First-principles data

compound; symmetry; method; remark; result; observed
Cs2LiSiS4; C2/m; r2SCAN meta-GGA; -; theoretical minimum direct band gap 2.70 eV; -
KTaWN4; I-4; HSE06 hybrid DFT; -; theoretical minimum direct band gap 2.98 eV; -
BaYCuMnO5; P4/nmm; HSE06 hybrid DFT; -; "theoretical minimum direct band gap 1.82 eV; calculated density 6.20 g/cc"; -
KNiSnO4; C2/m; r2SCAN meta-GGA; -; theoretical minimum direct band gap 1.09 eV; -
VP2O7; Ama2; DFT (PBE); -; theoretical minimum direct band gap 0.51 eV; -
Mn2CoH5Se; I4mm; r²SCAN+rVV10; -; theoretical minimum direct band gap 1.38 eV; -
magnesium metagermanate ilmenite; -; HSE06 hybrid DFT; -; theoretical minimum direct band gap 6.08 eV; MgGeO3 (Pbca): optical gap = 5.68 eV (polycrystal, 295 K, diffuse reflectance)
FeCoP3Se; P-1; HSE06 hybrid DFT; -; theoretical minimum direct band gap 1.03 eV; -
tetragonal potassium azide; I4/mcm; r2SCAN meta-GGA; -; theoretical minimum direct band gap 4.70 eV; -
Na2GeTeO6; P-31c; HSE06 hybrid DFT; -; "theoretical minimum direct band gap 5.04 eV; calculated density 4.73 g/cc; energy relative to the most stable decomposition products -49 meV per atom"; -
Ba2InS3Br; Ama2; r²SCAN+rVV10; -; theoretical minimum direct band gap 2.82 eV; -
KZnP; P63/mmc; HSE06 hybrid DFT; -; theoretical minimum direct band gap 1.69 eV; -
Cs2Pd3Se4; Fmmm; HSEsol; -; "theoretical minimum direct band gap 2.15 eV; calculated density 5.83 g/cc; energy relative to the most stable decomposition products -106 meV per atom"; -
Ca2BN2(N3); C2/m; HSE06 hybrid DFT; -; "theoretical minimum direct band gap 4.06 eV; calculated density 2.15 g/cc"; -
BaLaNiTcO6; P1; r²SCAN+U; -; theoretical minimum direct band gap 0.14 eV; -
KHoS2; R-3m; HSE06 hybrid DFT; 4f levels left out; theoretical minimum direct band gap 3.94 eV; -
ThPtSn; F-43m; r2SCAN meta-GGA; -; theoretical minimum direct band gap 0.88 eV; -
Cd3PI3; Pm; HSE06 hybrid DFT; -; theoretical minimum direct band gap 2.25 eV; -
Cs2GeSe3; C2/m; DFT (PBE); -; theoretical minimum direct band gap 1.72 eV; -
KPbF3; R3c; r2SCAN meta-GGA; -; theoretical minimum direct band gap 4.94 eV; -
Cu2ZnB2S5; Cm; HSE06 hybrid DFT; -; "theoretical minimum direct band gap 1.61 eV; calculated density 4.07 g/cc; energy relative to the most stable decomposition products 78 meV per atom"; -
CuTaMo2S6; P6_3/mcm; r²SCAN+rVV10; -; theoretical minimum direct band gap 0.76 eV; -
BaPbF4; P4/nmm; HSE06 hybrid DFT; -; theoretical minimum direct band gap 5.27 eV; -
La4Zr3O12; P1; DFT (PBE); -; theoretical minimum direct band gap 3.94 eV; -